Q: What does PBE+D3 give for α-cristobalite silicon(IV) oxide in P4_12_12?
A: The theoretical smallest direct gap is 5.961 eV.
In the lab, SiO2 (P42/mnm) shows an optical gap of 8.75 eV (single crystal, 290 K, optical absorption threshold).

Q: What does DFT (r2SCAN) give for Ba2PbSn3O9 in P4/mmm (ε_[100] = +2%, uniaxial)?
A: The lattice constant c is 12.29 Å, the density is 7.707 g/cm³, the mean distance to the nearest neighbour is 2.225 Å, the shortest distance from O to its first shell of neighbours is 2.022 Å, the longest distance from O to its first shell of neighbours is 2.100 Å and the mean transverse strain is -0.471 %.

Q: What does DFT (PBE) give for SrCaMn2O6 in Fm-3m (on the lattice of SrCaTi2O6)?
A: The largest spin moment on one atom is 2.565 μB.

Task: estimate the DFT (PBEsol) result for CoNiGe2Si2 in R-3m.
Answer: energy of formation -0.38 eV/atom

Q: What does DFT (PBEsol) give for ScTl3C3 in P6_3/mmc?
A: The density of states within about 0.4 eV of the Fermi level is 0.271 states/eV per atom.

Q: What does DFT (PBEsol) give for NbTiV2Si4 in Pmmm (-2% biaxial strain in the (010) plane)?
A: The volume is 13.4 Å³/atom.

Q: What does DFT (PBEsol) give for 2H-carborundum in P6_3mc?
A: The hole mass (harmonic mean over directions) is 0.720 m_e.
Measurements on SiC (phase not stated) find a hole mass of 1 m_e (mean value).

Q: What does DFT (PBEsol) give for Pb3ZrNb2O9 in Cmmm (+1.6% equibiaxial strain in (001))?
A: The volume is 13.8 Å³/atom.

Q: What does DFT (PBE) give for CuW2O6 in Fm-3m?
A: The density of states within about 0.2 eV of the Fermi level is 0.171 states/eV per atom.

Q: What does hybrid DFT (HSE06) give for Mn2Te3 in R-3c?
A: The net moment is 0.00 μB/atom.

Task: estimate the DFT-LDA result for TiAsCl in P3m1 (+1% equibiaxial strain in (0001), other strain components zero).
Answer: theoretical band gap 0.56 eV

Task: estimate the LDA (VWN) result for InWO3 in Pm-3m (started as R3c) (remark: doubtful: it includes the strain energy of another functional's geometry).
Answer: energy relative to the Pm-3m structure -1.78 meV/atom

Task: estimate the DFT (r2SCAN) result for B2 ScPt.
Answer: longitudinal speed of sound in a polycrystal 4.355 km/s, transverse speed of sound in a polycrystal 2.050 km/s and elastic Debye temperature 263.0 K
As measured, it has a Debye temperature of 227 K (CsCl type, calorimetric, extrapolated to 0 K).

Task: estimate the DFT (PBE) result for L12 VPt3 (in the FePt3 lattice).
Answer: net moment 0.31 μB/atom
In the lab, unstrained VPt3 (Cu3Au type, Pm-3m) shows a saturation moment per atom of 0.0253 μB (atomically ordered).

Q: What does GW (G₀W₀@PBE) give for rutile-type calcium dichloride?
A: The theoretical smallest direct gap is 8.410 eV.
Experimentally, CaCl2 (Pnnm) has a band gap of 10.5 eV (single crystal, XPS and quantum yield).

Task: estimate the DFT (PBE) result for tetragonal perovskite barium metatitanate (ε_[001] = -1%, uniaxial).
Answer: lattice constant a 4.005 Å, lattice constant c 4.185 Å, density 5.769 g/cm³, mean distance to the nearest neighbour 2.096 Å, shortest distance from O to its first shell of neighbours 1.820 Å and longest distance from O to its first shell of neighbours 2.011 Å
Experimentally, unstrained BaTiO3 (P4mm) has a density of 6.017 g/cm³ (theoretical (fully dense) density). Experimentally, unstrained BaTiO3 (tetragonal perovskite, P4mm) has a = 3.98, c = 4.01 Å (298 K).